DFT results

Crystal, Symmetry, System, observed, Theory, Remark, Result
rhombohedral tantalum tungsten carbide (Ta₄WC₅), R-3m, under biaxial strain of +1.5% in the (0001) plane, -, r²SCAN, -, "density of states within about 0.2 eV of the Fermi level 0.339 states/eV per atom; energy relative to the unstrained cell 9.091 meV/atom; mean in-plane stress, positive in tension 9.026 GPa"
orthorhombic W-Mo compound WMo₂, Fmmm, under biaxial strain of -0.75% in the (001) plane, -, GGA-PBE, -, "density of states within about 0.2 eV of the Fermi level 0.546 states/eV per atom; mean Fermi velocity 7.635 10⁵ m/s; energy relative to the unstrained cell 2.734 meV/atom; mean in-plane stress, positive in tension -3.538 GPa"
tetragonal lanthanum ruthenium aluminum oxide (La₂RuAlO₆), I4/m, -, -, GGA-PBE, -, density of states within about 0.2 eV of the Fermi level 0.429 states/eV per atom; spin polarisation near the Fermi level -89.27 %; largest spin moment on one atom 0.682 μB
monoclinic Ni-Sn compound Ni₃Sn₄, C2/m, "ε = +1% along [010], all other strain components zero", -, DFT-LDA, -, density of states within about 0.2 eV of the Fermi level 0.465 states/eV per atom
orthorhombic Mn-Ru-Pt-Pd compound MnRuPtPd, Pmmm, at the lattice parameters of MnFePtPd, -, GGA-PBE, doubtful, density of states within about 0.2 eV of the Fermi level 1.158 states/eV per atom; mean Fermi velocity 3.039 10⁵ m/s; spin polarisation near the Fermi level 33.89 %; largest spin moment on one atom 3.320 μB
FeAl, Pm-3m, at 7.5 GPa, FeAl (Pm-3m) at ambient pressure: ordered moment 0 μB (for Fe), GGA-PBEsol, -, "density of states within about 0.2 eV of the Fermi level 1.032 states/eV per atom; mean Fermi velocity 3.393 10⁵ m/s; spin polarisation near the Fermi level -68.58 %; largest spin moment on one atom 0.668 μB; Drude plasma energy (mean over directions) 6.130 eV; resistivity times mean free path, ρλ (mean over directions) 5.761 10⁻¹⁶ Ω m²"
orthorhombic lead indium nitride (Pb₂InN), Cmcm, -, -, GGA-PBEsol, -, density of states within about 0.2 eV of the Fermi level 0.433 states/eV per atom
orthorhombic tungsten molybdenum nitride (WMoN₂), Pmm2, under biaxial strain of +2% in the (010) plane, -, DFT-LDA, -, density of states within about 0.2 eV of the Fermi level 0.559 states/eV per atom; mean Fermi velocity 5.138 10⁵ m/s
monoclinic Ge₃Sn, C2/m, +3% [001]/[010] shear strain, -, DFT-LDA, -, density of states within about 0.2 eV of the Fermi level 0.088 states/eV per atom
B2 PdAl, -, external pressure of 20 GPa, -, DFT-LDA, -, density of states within about 0.2 eV of the Fermi level 0.298 states/eV per atom; mean Fermi velocity 10.13 10⁵ m/s
hexagonal Rh-Co-Al compound Rh₂Co₃Al₅, P-6m2, -, -, DFT-LDA, -, density of states within about 0.2 eV of the Fermi level 0.920 states/eV per atom; spin polarisation near the Fermi level -12.59 %; largest spin moment on one atom 1.852 μB
hexagonal molybdenum mononitride (MoN), P6₃/mmc, under biaxial strain of +1.6% in the (0001) plane, -, r²SCAN, -, "density of states within about 0.2 eV of the Fermi level 0.380 states/eV per atom; energy relative to the unstrained cell 11.11 meV/atom; mean in-plane stress, positive in tension 10.81 GPa"